Computed values

We ran DFT-PBEsol on LiPTeO6 (No. 74) and found that its bulk modulus B is 148 GPa. When NaLaHf2O6 (P4/mmm) is calculated with MACE-MPA-0 (machine-learned potential), the bulk modulus B is 173 GPa. When Ni (No. 225) is calculated with DFT (r2SCAN), the bulk modulus B is 218 GPa. In experiments on it, the bulk modulus is 186 GPa. When InAlNSb (No. 25) is calculated with DFT-PBEsol, the bulk modulus B is 77 GPa. When SnGeO4 (Cmmm) is calculated with DFT-PBE, the bulk modulus B is 188 GPa. We ran GFN1-xTB (tight binding) on InN (No. 187) (remark: doubtful: the cell is unstable against strain in DFT) and found that its bulk modulus B is 105 GPa. In experiments on InN (P63mc), the bulk modulus is 126 GPa (powder). We ran PET-MAD-S 1.6 (machine-learned potential) on WTi3N4 (No. 164) and found that its bulk modulus B is 285 GPa. We ran SevenNet-l3i5 (machine-learned potential) on SnSi4C2Ge3 (No. 8) and found that its bulk modulus B is 97 GPa. We ran PET-OMat-S (machine-learned potential) on ordered VSn0.5Ge0.5 (No. 47) and found that its bulk modulus B is 123 GPa. When Cs2PbZnBr6 (No. 123) is calculated with PET-OMat-S (machine-learned potential), the bulk modulus B is 19 GPa. We ran DFT-PBEsol on fluorite-type CoSi2 (Fm-3m) and found that its bulk modulus B is 194 GPa. Experimentally, CoSi2 (Fm-3m) has a bulk modulus of 158 GPa (298 K, 660 A film on Si(100), from fitted C11 and C12, Brillouin scattering). We ran MACE-MPA-0 (machine-learned potential) on MgZn5S5Te (No. 156) and found that its bulk modulus B is 57 GPa. We ran PET-OMat-S (machine-learned potential) on ZrMnC (No. 119) and found that its bulk modulus B is 134 GPa. We ran MACE-MPA-0 (machine-learned potential) on HgPbSTe (No. 156) and found that its bulk modulus B is 29 GPa. We ran PET-OMat-S (machine-learned potential) on Zn5STe4 (I4/mmm) and found that its bulk modulus B is 29 GPa. We ran MACE-MPA-0 (machine-learned potential) on Ga6O (No. 166) and found that its bulk modulus B is 41 GPa. When NbMo2CrN4 (No. 10) is calculated with MACE-MPA-0 (machine-learned potential), the bulk modulus B is 340 GPa. We ran Stillinger-Weber (force field) on ordered HgS0.8Se0.2 (No. 8) and found that its bulk modulus B is 65 GPa. When TiMoN2 (No. 164) is calculated with PET-OMat-S (machine-learned potential), the bulk modulus B is 298 GPa. We ran DFT (r2SCAN) on Rh (Fm-3m) and found that its bulk modulus B is 283 GPa. Experimentally, it has a bulk modulus of 264 GPa (fcc, ultrasound). We ran DFT-PBEsol on fluorite-type HgF2 and found that its bulk modulus B is 101 GPa. In experiments on it, the bulk modulus is 94.4 GPa (powder, high-pressure X-ray diffraction). When SnSi3C4 (Amm2) is calculated with SevenNet-l3i5 (machine-learned potential), the bulk modulus B is 190 GPa. When HfOS (No. 198) is calculated with CHGNet 0.3.0 (machine-learned potential), the bulk modulus B is 99 GPa. When ordered Hg0.5Zn0.5S (No. 186) is calculated with Stillinger-Weber (force field), the bulk modulus B is 87 GPa.